{"compound": "tetragonal BaLi2O2", "space_group": "I41/amd, #141", "method": "rigid-ion Morse (force field)", "bulk elastic modulus [GPa]": 49}
{"compound": "zinc-blende CdSe", "space_group": "F-43m, #216", "method": "CHGNet 0.3.0 (machine-learned potential)", "bulk elastic modulus [GPa]": 50, "measured": "CdSe (P63mc): bulk modulus = 53.4 GPa"}
{"compound": "RuPt4Au", "space_group": "Amm2", "method": "PET-OMat-S (machine-learned potential)", "bulk elastic modulus [GPa]": 221}
{"compound": "trigonal Zr2PdAuGa2", "space_group": "P-3m1, #164", "system": "2 + 2 superlattice", "method": "DFT-r2SCAN", "bulk elastic modulus [GPa]": 134}
{"compound": "cubic LaFeAl3", "space_group": "Pm-3m, #221", "method": "MACE-MPA-0 (machine-learned potential)", "bulk elastic modulus [GPa]": 79}
{"compound": "rock-salt ZrC", "space_group": "Fm-3m, #225", "method": "DFT-PBEsol", "bulk elastic modulus [GPa]": 237, "measured": "bulk modulus = 206 GPa (298 K)"}
{"compound": "GaN", "method": "DFT-PBEsol", "bulk elastic modulus [GPa]": 189, "measured": "bulk modulus = 195 GPa (wurtzite)"}
{"compound": "Ti4ZnGaN2", "space_group": "P-3m1", "system": "2 + 2 superlattice", "method": "PET-OMAD-S (machine-learned potential)", "bulk elastic modulus [GPa]": 143}
{"compound": "trigonal Ti6AlSn", "space_group": "P-3m1, #164", "system": "2 + 2 superlattice", "method": "SevenNet-0 (machine-learned potential)", "bulk elastic modulus [GPa]": 110}
{"compound": "Pd2AlGa", "space_group": "P4/mmm", "system": "1 + 1 superlattice", "method": "PET-OMat-S (machine-learned potential)", "bulk elastic modulus [GPa]": 134}
{"compound": "orthorhombic HfTiNb4", "space_group": "Amm2, #38", "system": "1 + 1 superlattice", "method": "PET-OMat-S (machine-learned potential)", "bulk elastic modulus [GPa]": 130}
{"compound": "orthorhombic Ni2BC", "space_group": "Amm2, #38", "system": "3 + 3 superlattice", "method": "PET-OMat-S (machine-learned potential)", "remark": "doubtful: the cell is unstable against strain in DFT", "bulk elastic modulus [GPa]": 216}